Calculated properties

1. Li3TbBi2 in P-3m1: PBEsol E_form -0.72 eV/atom
2. intermetallic Mg2AgPd3Zn2 in Fmmm: PBEsol E_form -0.51 eV/atom
3. intermetallic Ru2AuAl3 in P4/mmm: r2SCAN E_form -0.70 eV/atom
4. tantalum niobium vanadium nitride (Ta2Nb3V2N7) in P3m1: vdW-DF-C09 (remark: doubtful: it includes the strain energy of another functional's geometry) E_form -1.59 eV/atom
5. MoVS3Se in Cm, free-standing 2D crystal, number of layers: 1: SevenNet-l3i5 (machine-learned potential) (remark: doubtful: it includes the strain energy of another functional's geometry) E_form -0.83 eV/atom
6. intermetallic Nb3Mo5 in Im-3m: r2SCAN E_form -0.12 eV/atom
7. Ti3TaMo8 in Immm: SG4 E_form -0.16 eV/atom
8. RuPd3Si2Ge2 in Pm: PET-MAD-S 1.6 (machine-learned potential) E_form -0.44 eV/atom
9. intermetallic Pd2AuZn6 in P-62m: r2SCAN E_form -0.29 eV/atom
10. Hf3Zr3GeSi2 in P-62m: PBEsol E_form -0.69 eV/atom
11. intermetallic SrMgPt2Sn in I-4m2: HSE06 (remark: doubtful: it includes the strain energy of another functional's geometry) E_form -0.88 eV/atom
12. Sc2SbAsS6 in Pm: PET-MAD-S 1.6+D3(BJ) (machine-learned potential) E_form -1.27 eV/atom
13. intermetallic W6Mo in Fmmm: PET-OMat-S (machine-learned potential) E_form 0.00 eV/atom
14. Hf3Zr2WSi6C12 in P31m: SCAN (remark: doubtful: it includes the strain energy of another functional's geometry) E_form -0.11 eV/atom
15. monoclinic Cu2SnS3: LDA (remark: doubtful: it includes the strain energy of another functional's geometry) E_form -0.42 eV/atom; vs lab value: formation enthalpy = -263.8 kJ/mol (powder, measured enthalpy of 2CuS + SnS reaction)
16. lanthanum lithium bismuth antimonide (La3Li3Bi3Sb) in Cc: MACE-MPA-0 (machine-learned potential) E_form -0.77 eV/atom
17. InGaAl10Sb2As10 in Fmm2: r2SCAN E_form -0.52 eV/atom
18. MgZrPd2 in Fm-3m: mBEEF E_form -0.82 eV/atom
19. ordered LaRu2Al1.5In0.5B in I4mm: PET-MAD-S 1.6 (machine-learned potential) E_form -0.64 eV/atom
20. Co3NiSe2S6 in C2/m: r2SCAN (remark: doubtful: it includes the strain energy of another functional's geometry) E_form -0.35 eV/atom
21. ordered Hf0.5Zr1.5Ni3 in Cm: r2SCAN+rVV10 E_form -0.38 eV/atom
22. potassium gold iodide (KAuI4) in P21/c: PET-OMAD-S (machine-learned potential) E_form -0.68 eV/atom
23. Ag2CdGeTe2S2 in C2: HSE06 E_form -0.32 eV/atom
24. AcHO2 in P21: optB86b-vdW (remark: doubtful: it includes the strain energy of another functional's geometry) E_form -2.71 eV/atom